First-principles data

* Lu2Zn17 in R-3m: MS2 (remark: doubtful: it includes the strain energy of another functional's geometry) formation energy -0.21 eV per atom
* ordered GaTe0.5S0.5 in R-3m: PET-OMat-S (machine-learned potential) elastic constant C11 66.83 GPa, elastic constant C12 42.19 GPa, elastic constant C13 43.68 GPa, elastic constant C33 68.87 GPa, elastic constant C44 9.95 GPa
* LiMgAlF6 in P312: PET-MAD-S 1.6 (machine-learned potential) formation energy -3.73 eV per atom
* VPtSi in P-62m: PW91 (remark: not the ground state) net magnetic moment 0.38 μB per atom
* Co5Pd2Pt3 in P2/m, no spin: rSCAN density of states within about 0.4 eV of the Fermi level 2.047 states/eV per atom
* GeSc2Se2Te2 in Imm2, -3.6% uniaxial strain along [001]: B3LYP calculated smallest direct gap 1.499 eV
* brannerite CdO6V2, +2% biaxial strain in the (010) plane: GGA-PBEsol (remark: doubtful) mean electron effective mass 1.68 electron masses
* WMoN2 in P-3m1, +2% biaxial strain in the (0001) plane: GGA-PBEsol density of states within about 0.2 eV of the Fermi level 0.460 states/eV per atom, mean Fermi velocity 6.971 10⁵ m/s
* ordered Cd0.5Zn0.5S in Ima2: Stillinger-Weber (force field) energy relative to the P-4m2 order 4.356 meV/atom
* F12HgPt2Zn in P-1: GGA-PBEsol lowest optical phonon at the zone centre (negative if imaginary) 59.86 cm⁻¹
* otavite (CCdO3) in R-3c, -3.6% biaxial strain in the (10-10) plane, other dimensions held: HSE06@PBE calculated band gap 4.78 eV
* Bi5GaSe4Te5 in P3m1: PBE+D3(BJ) (remark: doubtful: the gap is so narrow that the bands may be crossed or inverted) calculated smallest direct gap 0.436 eV
* BInN2 in P-6m2: rVV10 density 4.112 g/cm³, mean distance to the nearest neighbour 1.884 Å, lattice constant a 3.263 Å, lattice constant c 6.729 Å, mean distance from the In site to its 3 nearest neighbours 1.884 Å
* In4Al2As5Sb in Cm, -2% biaxial strain in the (100) plane: GGA-PBEsol volume 26.5 Å³ per atom
* As2Ni4Zr in P42/mnm, +1% biaxial strain in the (001) plane: r²SCAN density of states within about 0.4 eV of the Fermi level 0.705 states/eV per atom
* CsKMoF6 in F-43m, +2.4% uniaxial strain along [111]: PET-OMat-S (machine-learned potential) volume 21.0 Å³ per atom
* GeNi2Pd2Si in P-6: SevenNet-l3i5 (machine-learned potential) formation energy -0.55 eV per atom
* Ti2W5 in Fmmm: GGA-PBE density of states within about 0.2 eV of the Fermi level 0.878 states/eV per atom
* TaNb3Se8 in P2/m, +1.5% biaxial strain in the (100) plane: MS2 density of states within about 0.4 eV of the Fermi level 0.637 states/eV per atom
* Li4O6SbV in C2: GGA-PBE mean distance from the V site to its 6 nearest neighbours 2.035 Å
* ordered CsBr0.5I0.5 in P4/mmm: BLYP shear modulus (Hill average) 4.76 GPa, Young's modulus (Hill average) 12.29 GPa, elastic constant C11 15.88 GPa, elastic constant C12 9.29 GPa, elastic constant C13 3.82 GPa
* Cu2NbO6Ta in R3: MACE-MPA-0 (machine-learned potential) formation energy -2.05 eV per atom
* InRbS2 in I-42d: GGA-PBE mean electron effective mass 0.33 electron masses
* AlGaN4Y2 in Imma, Imma order with 46% unlike pairs: TPSS (remark: doubtful: it includes the strain energy of another functional's geometry) energy relative to the P2/m order 7.847 meV/atom
* Na3SbSe4 in I-43m, on the lattice of Na3SbS4: r²SCAN mean distance to the nearest neighbour 2.657 Å, mean distance from the Se site to its first shell of neighbours 2.477 Å
* KYSi2O6 in I-42m: GGA-PBEsol density 4.949 g/cm³, mean distance to the nearest neighbour 1.934 Å, lattice constant a 5.073 Å, lattice constant c 7.306 Å, mean distance from the Si site to its 6 nearest neighbours 1.814 Å
* SiGe in P63/mmc: GGA-PBEsol density of states within about 0.2 eV of the Fermi level 0.346 states/eV per atom, mean Fermi velocity 11.72 10⁵ m/s, energy relative to the I-4m2 structure 258.8 meV/atom
* perovskite-type BGdRh3, -2.4% uniaxial strain along [001]: MACE-MPA-0 (machine-learned potential) volume 14.9 Å³ per atom [experiment: unstrained BGdRh3 (Pm-3m): volume 14.64 Å³/atom (diffraction)]
* HfSi4Ti2Zr in Pmmm: WC density of states within about 0.2 eV of the Fermi level 0.563 states/eV per atom
* Br6Cs2PbSn in P4/mmm, P4/mmm order with 33% unlike pairs: SevenNet-l3i5 (machine-learned potential) energy relative to the Fm-3m order -0.040 meV/atom
* AgLu2Tl in Fm-3m, at 3 GPa: PET-MAD-S 1.6 (machine-learned potential) lowest optical phonon at the zone centre (negative if imaginary) 78.89 cm⁻¹
* KLaO6Ru2 in Imm2: MACE-MPA-0 (machine-learned potential) formation energy -1.82 eV per atom